Computed values

Sr2HfTiO6 in Amm2 (+0.75% (001) biaxial strain) was studied in DFT (LDA), where its cell volume per atom equals 12.7 A^3/atom.
In experiments on BaAs2 (Pc), the volume is 28.99 Å³/atom (diffraction). BaAs2 in P6/mmm was studied in DFT-r2SCAN, where its cell volume per atom equals 28.7 A^3/atom.
Within CHGNet 0.3.0 (machine-learned potential), AlB3Sb4 in P-43m is found to have a cell volume per atom of 21.0 A^3/atom.
Within MACE-MPA-0 (machine-learned potential), InGaNSb in P3m1 (+1% biaxial strain in the (0001) plane) is found to have a cell volume per atom of 22.7 A^3/atom.
Within DFT-PBE, FePb2TaO6 in Fm-3m (remark: not the ground state) is found to have a cell volume per atom of 13.2 A^3/atom.
In the lab, PbBi6Te10 (R-3m) shows a volume of 33.75 Å³/atom (diffraction). Within DFT (LDA), PbBi6Te10 in R-3m is found to have a cell volume per atom of 33.3 A^3/atom.
Within rev-vdW-DF2, WSeTe in P3m1 is found to have a cell volume per atom of 23.0 A^3/atom.
Hf3VAlSi3 in Pm was studied in DFT-PBEsol, where its cell volume per atom equals 16.2 A^3/atom.
Within DFT-r2SCAN, TiNi2Zn in Fm-3m is found to have a cell volume per atom of 12.3 A^3/atom.
GaAl3O6 in Pm was studied in DFT-PBE, where its cell volume per atom equals 9.7 A^3/atom.
Within SevenNet-0 (machine-learned potential), CoAlNi in P3m1 is found to have a cell volume per atom of 11.8 A^3/atom.
As measured, YMnGe (Pnma) has a volume of 19.69 Å³/atom (diffraction). Within DFT-PBE, YMnGe in Pnma is found to have a cell volume per atom of 19.4 A^3/atom.